Simulation summary

Calculations on ordered PbGe0.25Si1.75 (#156) (at 2 GPa) with DFT-PBEsol yield an electronic DOS in a window of about ±0.4 eV centered on the Fermi energy of 0.433 states/eV per atom.

Calculations on CrS (chromous sulfide) (#194) with DFT-PBEsol (remark: not the ground state) yield a heat of formation of -0.52 eV atom⁻¹. Experimentally, CrS (monoclinic, C2/c) has a formation enthalpy of -155.65 kJ/mol (298 K).

With DFT-PBEsol, we obtain for Pb5CdTe6 (P-3m1) (at 2 GPa) a V/N of 31.0 A^3/atom.

Calculations on Ta4Nb5 (I4/mmm) with PET-OMAD-S (machine-learned potential) yield a bulk modulus B of 159 GPa.

With PET-OMat-S (machine-learned potential), we obtain for Ba2Pt2Pd2Sb3 (I-4m2) an elastic stiffness coefficient c44 of 27.13 GPa, a VRH Poisson's ratio of 0.353, a vL (polycrystal) of 3.462 km s⁻¹, a transverse elastic wave velocity in the polycrystal of 1.650 km s⁻¹ and a θD from elastic constants of 186.2 K.

Calculations on Ag3PSe4 (#31) with DFT-r2SCAN yield a V/N of 24.3 A^3/atom.

With PET-OMat-S (machine-learned potential), we obtain for GdHgGa (P63/mmc) (-1% uniaxial strain along [1-100]) a V/N of 23.2 A^3/atom.

Calculations on ordered Hf0.75Zr0.25O2 (#38) (+3% biaxial strain in the (001) plane, other dimensions held) with TM yield a theoretical min. direct gap of 4.059 eV.

With DFT (LDA), we obtain for Na2InBiI6 (#146) a heat of formation of -1.25 eV atom⁻¹.

Calculations on PtCu3Al4 (#229) with DFT-PBEsol yield a V/N of 13.3 A^3/atom.

Calculations on Rb2MgCl2Br2 (#139) with optPBE-vdW yield a V/N of 31.2 A^3/atom.

With r2SCAN+SOC, we obtain for Sc3SnO2 (#194) an electronic DOS in a window of about ±0.4 eV centered on the Fermi energy of 0.460 states/eV per atom.

With OFR2, we obtain for Ba5As3 (#193) an electronic DOS in a window of about ±0.4 eV centered on the Fermi energy of 0.360 states/eV per atom.

With HSEsol, we obtain for Li2SrPH (#63) a theoretical min. direct gap of 2.383 eV.

With DFT-PBEsol, we obtain for Hf3V2C3N2 (I4/mmm) an electronic DOS in a window of about ±0.2 eV centered on the Fermi energy of 0.472 states/eV per atom.

Calculations on anticotunnite dilithium oxide (+1.5% biaxial strain in the (100) plane) with DFT-PBEsol yield a conduction-band effective mass of 0.78 m₀.

Calculations on ordered Zr0.375Ti0.625Si (#6) with DFT-PBEsol yield a V/N of 15.6 A^3/atom.

With DFT-HSE06, we obtain for ScIn2Al2N5 (R3m) (R3m order with 40% unlike pairs) a theoretical E_gap of 2.30 eV.

With DFT-HSE06, we obtain for In4Al3P6Sb (#160) (on the lattice of In4Ga3P6Sb) a theoretical min. direct gap of 1.166 eV.

With r2SCAN+D3(BJ), we obtain for C8H14O6S2 (#2) a heat of formation of -0.52 eV atom⁻¹.

With MACE-MPA-0 (machine-learned potential), we obtain for LaIrSbO6 (#149) a V/N of 14.2 A^3/atom.

Calculations on Y3AgO (#127) (on the lattice of Y3CuO) with DFT-HSE06 yield a theoretical E_gap of 0.00 eV.

Calculations on Lu3PtAu2 (#123) with OFR2 yield a theoretical E_gap of 0.00 eV.

Calculations on TiTa2Mo (Immm) with EAM (force field) (remark: without LO-TO splitting) yield an ω_max(Γ) of 258 cm⁻¹.

Calculations on NaBa4Ta3O12 (#229) with r2SCAN+rVV10 yield a V/N of 14.1 A^3/atom.

Calculations on scheelite-type BaMoO4 (I41/a) (+1.5% biaxial strain in the (001) plane) with DFT-HSE06 yield a theoretical min. direct gap of 5.682 eV, an elastic strain energy of 2.001 meV/atom and a mean in-plane stress (negative in compression) of 1.408 GPa. In experiments on unstrained BaMoO4 (I41/a), the band gap is 4.43 eV (Urbach fit of absorption edge).

Calculations on ordered YSc0.5Al0.5N2 (#12) (+2% uniaxial strain along [010]) with DFT-HSE06 yield a theoretical min. direct gap of 2.396 eV.

Calculations on Au9CuNi2 (#65) (on the lattice of Au9CuAg2) with DFT-r2SCAN yield an electronic DOS in a window of about ±0.4 eV centered on the Fermi energy of 0.662 states/eV per atom.

Calculations on V7AlN2 (#225) with BEEF-vdW yield an isotropic shear modulus μ (Hill approximation) of 76.73 GPa, a Young's modulus (Voigt–Reuss–Hill average) of 205.7 GPa, an elastic stiffness coefficient c11 of 335.1 GPa, an elastic stiffness coefficient c12 of 154.3 GPa, an elastic stiffness coefficient c44 of 68.77 GPa and a VRH Poisson's ratio of 0.340.

With DFT-r2SCAN, we obtain for MgBe4SSe4 (R3m) (+1% biaxial strain in the (10-10) plane) a hole conductivity effective mass (directional harmonic mean) of 0.638 m₀, an elastic strain energy of 1.749 meV/atom and a mean in-plane stress (negative in compression) of 1.577 GPa.

With r2SCAN+D3(BJ), we obtain for CH3SiNO (Pnma) a conduction-band effective mass of 1.08 m₀.

Calculations on Mg2Cu3Si-type Mn2Co3Ge (-1.5% biaxial strain in the (11-20) plane, other dimensions held) with DFT-HSE06 yield an electronic DOS in a window of about ±0.4 eV centered on the Fermi energy of 0.298 states/eV per atom, a DOS spin polarization near EF of -14.63 %, a maximum local spin moment of 4.144 μ_B, an elastic strain energy of 5.740 meV/atom and a mean in-plane stress (negative in compression) of -4.927 GPa.